HSE06 predicts that Ga<sub>7</sub>La<sub>8</sub>O<sub>24</sub>Sb (P-1) (treated as non-magnetic) has a calculated band gap of 3.27 eV. r2SCANh gives Mg<sub>23</sub>PbS<sub>32</sub>Zn<sub>8</sub> (P-42m) a calculated band gap of 2.81 eV. r2SCANh gives Sc4Nb3Sb(PO4)8(SO4)4 (P1) a calculated band gap of 4.00 eV. r²SCAN predicts that Au<sub>3</sub>CaLi<sub>2</sub> (P6<sub>3</sub>/mmc) has a calculated band gap of 0.00 eV. DD-RSH-CAM with spin-orbit coupling predicts that BiHgO<sub>3</sub> (R3) has a calculated band gap of 1.93 eV. HSE06 predicts that Ca<sub>5</sub>Nb<sub>4</sub>O<sub>15</sub> (P-3c1) has a calculated band gap of 4.25 eV. HSE06 predicts that BiNb3O9 (P21/m) has a calculated band gap of 3.44 eV. r²SCAN predicts that COZr<sub>6</sub> (R32) has a calculated band gap of 0.00 eV. HSE06 gives cubic antiperovskite Ca<sub>3</sub>OSn a calculated band gap of 0.37 eV. DD-r2SCANH gives CuNdS<sub>3</sub>Sr (Pnma) (remark: 4f levels left out) a calculated band gap of 2.15 eV. Experimentally, it has a band gap of 1.94 eV (powder, diffuse reflectance). G0W0 with spin-orbit coupling predicts that Ga<sub>2</sub>GeSe (I-42d) has a calculated band gap of 1.15 eV. HSE06 gives SmErO3 (Pnma, orthorhombic) (remark: 4f levels left out) a calculated band gap of 6.26 eV.